How well do first-principles methods describe C24H24F6PS16 (P-1)?

Volume: calculated: r²SCAN+rVV10 11.91 Å³/atom | lab: 12.77 Å³/atom (298 K, diffraction)